| Compound | Symmetry | Theory | Calculated band gap [eV] | measured |
|---|---|---|---|---|
| BaRuRhGe₂ | No. 119 | r²SCAN | 0.00 | - |
| SrMnO3 | C2221 | HSE06 | 3.64 | SrMnO3 (4H hexagonal perovskite, P63/mmc): band gap = 2.5 eV (film, UV-Vis transmission) |
| CuBS2 | I-42d | r2SCANh | 2.60 | band gap = 3.61 eV (powder, UV-Vis diffuse reflectance) |
| Ba₃GeTe₅ | No. 140 | HSE06 | 0.39 | - |
| NaCdInBr₄ | No. 62 | r²SCAN | 2.66 | - |
| Na₂₃AgSi₁₂O₃₆ | No. 1 | HSE06 | 4.78 | - |
| AgMg2InS4 | Pmn21 | HSE06 | 2.88 | - |
| Li7GaNb8O16 | P-3m1 | HSE06 with spin-orbit coupling | 1.88 | - |
| BaMg₂Sb₂ | No. 164 | HSE06 | 1.37 | - |
| KAlSi3O8 | P-1 | PBEsol | 4.96 | - |
| LiGdHg₇Zn₇Se₈S₈ | No. 8 | HSE06 | 1.34 | - |
| Ag₃PSe₄ | No. 31 | HSE06 | 1.31 | - |